We ran HSEsol on Co3Ni8(100) [C2/m] (7.5 Å thick film) and found that its theoretical VBM–CBM gap is 0.00 eV.

When Rb4HClBr2 [P2/m] is calculated with HSE, the theoretical VBM–CBM gap is 4.50 eV.

When Ti3AlP [Cmcm] is calculated with GGA-PBEsol, the theoretical VBM–CBM gap is 0.00 eV.

We ran HSE on Li2BaSrSb2 [P-3m1] and found that its theoretical VBM–CBM gap is 1.20 eV.

When the (110) surface of Sr3MgIn2 [P4/mmm] (11.5 Å film) is calculated with HSE, the theoretical VBM–CBM gap is 0.00 eV.

We ran GW (G0W0 from r2SCAN) on the (100) surface of BaAlSiF [P4/nmm] (4.2 Å film) and found that its theoretical VBM–CBM gap is 2.09 eV.

When FrSnAs(10-10) [P6_3mc] (3.7 Å thick film) is calculated with GGA-PBEsol, the theoretical VBM–CBM gap is 0.46 eV.

When FeIr2Rh(100) [I-4m2] (7.5 Å thick film) is calculated with optB88-vdW, the theoretical VBM–CBM gap is 0.00 eV.

We ran GGA-PBEsol on Pb2SeTe [Pmn21] and found that its theoretical VBM–CBM gap is 0.33 eV. When PbSe0.5Te0.5 (alloy, Fm-3m) is measured, the band gap is 0.3 eV (300 K, optical gap).

When Cu4Ag2PdIn3Sn2 [Pm] is calculated with HSE, the theoretical VBM–CBM gap is 0.00 eV.

When In4SnTe5 [I4/mmm] is calculated with HSE12s, the theoretical VBM–CBM gap is 0.00 eV.

We ran vdW-DF3-opt2 on rocksalt calcium monoselenide [Fm-3m] and found that its theoretical VBM–CBM gap is 2.02 eV. In the lab, it shows a band gap of 3.85 eV (NaCl type, single crystal, 2 K, indirect, X conduction band to Gamma valence band).